Simulation summary

LDA run on GaP finished: cell volume per atom = 20 Å³ per atom [experiment: volume 20.24 Å³/atom (diffraction)]
PBE+D3(BJ) run on MgS3Zn2, (010)-oriented slab, slab thickness ca. 12 Å, Miller indices {110} in the underlying cubic lattice, Te substitution at the outermost S positions finished: E_vac − E_VBM = 4.5 eV
PBEsol run on ordered Sn0.4Si0.6C [R3m], neutral v_Si center (site 3 of 3), 30-site supercell (remark: doubtful: the moment doesn't fit the electron count, so bands are partly filled on this k-mesh) finished: total spin magnetic moment of the cell = 0.701 μ_B, maximum spin magnetic moment on a single atom = 0.268 μ_B
PBEsol run on K6MnO4 [P6_3mc], neutral v_Mn center, 44-site supercell finished: mean outward displacement of first-shell atoms from the defect site = 0.425 angstrom, largest atomic shift in the host crystal = 1.328 angstrom
PET-OMAD-S (machine-learned potential) run on ordered CdTe0.25Se0.75 [P-43m] finished: cell volume per atom = 30 Å³ per atom
HSE06@PBE run on 3C-AlN(110) slab, 6.2 Å thick film finished: calculated Eg^dir = 3.995 eV [experiment: AlN (F-43m): smallest direct gap 5.93 eV (film, spectroscopic ellipsometry)]
PBE+D3(BJ) run on BiTe [P-3m1], In substituting for Bi (site 1 of 3), 1 in 18 finished: lattice parameter a = 4.397 angstrom, c-axis lattice parameter = 23.89 angstrom, ⟨d⟩ from the doped site to its 6 NNs = 3.069 angstrom, atomic volume change ΔΩ/Ω0 = -0.662 %
BLYP run on Na2O6SnW [R-3], Nb_W center, 1/4 substitution (remark: doubtful) finished: total spin magnetic moment of the cell = 0.365 μ_B, maximum spin magnetic moment on a single atom = 0.030 μ_B
HSE06 run on ordered PbSe0.6Te0.4(100) slab [C2/m], 12.9 Å thick film finished: electron affinity (EA) = 3.9 eV
WC run on GeSi2N4 [P21/m], (010) surface, 7.4 Å film finished: E_vac − E_VBM = 5.7 eV
r2SCAN+rVV10 run on Na3O4Sb [P-43n], Sn_Sb center, 1/4 substitution finished: total spin magnetic moment of the cell = 1 μ_B, maximum spin magnetic moment on a single atom = 0.178 μ_B
PBEsol run on In3NPAs [P3m1], (11-20) surface, 4.0 Å film finished: electron affinity (EA) = 3.8 eV
LDA run on lautite (AsCuS) [Pnma], (100) facet, 16.8 Å thick film finished: surface energy γ = 0.6 J/m^2
HSE06@PBE run on ordered Si0.5Ge0.5(001) slab [C2/m], H-passivated thin film, t = 13.4 Å finished: calculated Eg^dir = 1.824 eV
PBEsol run on Rh, (110)-oriented slab, thickness ≈ 13 Å, Ni substituted for the outermost Rh finished: mean nearest-neighbour distance = 2.546 angstrom, height difference Δz between the highest and lowest atoms = 11.51 angstrom, dNN between a substituted site and the rest of the film = 2.442 angstrom
PBE+D3(BJ) run on beta-Si3N4 [P63/m], (0001) surface, 5.9 Å film finished: surface energy γ = 3.0 J/m^2 [experiment: Si3N4 (phase not stated): mean surface energy 1.8 J/m² (clean powder surface)]